Simulation summary

Formula & Symmetry & System & Functional & Remark & Result & observed \\
\hline
Ni$_{2}$B & I4/mcm & under biaxial strain of +1% in the (001) plane & HSE03 & - & mean atomic volume 9 Å³/atom & unstrained Ni2B (I4/mcm): volume = 8.82 Å³/atom (diffraction) \\
In$_{3}$Cr$_{2}$NiO$_{6}$ & C2/m & - & PBEsol+DMFT & not the ground state & max. long-lived d moment (PM state) 2.819 μB; instantaneous d-shell moment (maximum over sites) 2.995 μB & - \\
AlBr$_{2}$I & P$\bar{1}$ & pressure: 2 GPa & HSE06+D3 & - & mean atomic volume 32 Å³/atom & - \\
LaCN$_{2}$F & Cmcm & - & r²SCAN & - & lattice constant a 3.877 Å; lattice parameter b 8.735 Å; lattice constant c 7.840 Å; D$_{calc}$ 4.952 g/cm3; mean nearest-neighbour distance 1.765 Å; C–neighbour distance averaged over the 2 closest atoms 1.221 Å & - \\
ZnAl$_{2}$O$_{4}$ spinel & - & uniaxial [110] strain of -1.5% & rigid-ion Morse (force field) & - & mean atomic volume 9 Å³/atom & unstrained ZnAl2O4 (Fd-3m): volume = 9.46 Å³/atom (diffraction) \\
TaTiVN$_{3}$ & P$\bar{6}$ & - & r²SCAN & - & bulk resistivity at room temperature 33 micro-ohm cm & - \\
BaSr$_{2}$ZnSi$_{2}$O$_{8}$ & P$\bar{3}$m1 & - & PBEsol & - & lowest ω$_{opt}$(Γ) (< 0 if imaginary) -38.69 1/cm; mean electronic dielectric constant ε$_{∞}$ 3.552; n$_{∞}$ (orientational average) 1.885; birefringence (n$_{e}$ − n$_{o}$) 0.051 & - \\
Hf2ZrVN4 & Pmm2 & - & PET-MAD-S 1.6 (machine-learned potential) & - & bulk modulus 250 GPa & - \\
Cs2Li4PSb & Pmm2 & - & r2SCAN+D4 & - & conduction-band effective mass 0.30 m0 & - \\
TiV$_{2}$MoO$_{6}$ & R3 & under biaxial strain of -1.2% in the (11$\bar{2}$0) plane & PBEsol & - & maximum local spin moment 1.252 μB; E$_{strained}$ − E$_{unstrained}$ 2.016 meV per atom; ⟨σ$_{∥}$⟩ (tension positive) -2.421 GPa & - \\
Ir2CdGa & Cmmm & - & r2SCAN+SOC & - & mean atomic volume 15 Å³/atom & - \\
CsSrCO3F & P-6m2 & +1.5% biaxial strain in the (11-20) plane & r²SCAN & - & lowest ω$_{opt}$(Γ) (< 0 if imaginary) 85.63 1/cm; mean electronic dielectric constant ε$_{∞}$ 2.421; n$_{∞}$ (orientational average) 1.556 & - \\